Simulation summary

Within VASP (PBE+U), the carbon–germanium complex in Al₁₈Ga₁₈N₃₆ is found to have a trap energy E_T − E_V of 0.4860 eV, an E_b (hole capture) of 0.00226 eV, a temperature of the DLTS peak of 232 K and a coefficient of radiative electron capture of 3.43 10⁻¹³ cm³/s. A neutral nitrogen monovacancy in lithium strontium copper nitride Li₇Sr₂CuN₄ (space group Imm2) was studied in r²SCAN, where its change in total supercell magnetisation on introducing a vacancy equals 0.00 μB. Within r²SCAN, calcium-ferrite-type CaGa2O4 (space group Pnma) is found to have a mass density of 5.63 g/cc, a ΔE vs. competing phases of 8 meV atom⁻¹ and a cohesive energy of 5.18 eV atom⁻¹. Within r²SCAN, PbMgC₂O₆ (space group R3̄) is found to have an effective static dielectric constant seen by a point charge of 13.6. The (111) surface of Ac2AuSi (space group Amm2) was studied in r²SCAN, where its surface energy per unit area equals 0.75 J/m^2. La2MgNi2 (space group P4/mbm) was studied in r²SCAN, where its magnetization M equals 0.00 μB/atom. ErRhIn₅ intermetallic (space group P4/mmm) was studied in r²SCAN (remark: 4f moments left out), where its magnetization M equals 0.00 μB/atom. cubic spinel zinc aluminum sulfide was studied in DD-RSH-CAM with spin-orbit coupling, where its calculated E_g equals 3.84 eV. When it is measured, the band gap is 3.5 eV (single crystal, 300 K, optical absorption edge). Within HSE, CuAlTe₂ (copper aluminium ditelluride) (space group P4̄m2) is found to have a calculated E_g of 1.66 eV. In the lab, CuAlTe2 (chalcopyrite, I-42d) shows a band gap of 2.06 eV (300 K). Within r²SCAN, the (0 0 1) surface of BaPtIn intermetallic (space group P4/nmm) is found to have a surface energy per unit area of 0.41 J/m^2. Within HSE, K₂PdF₄ (potassium tetrafluoropalladate(II)) (space group C2/m) is found to have a calculated direct gap E_g^dir of 4.46 eV. Within r²SCAN, NaMgVO4 (space group R-3) is found to have a volume per atom of 13.7 Å³ per atom.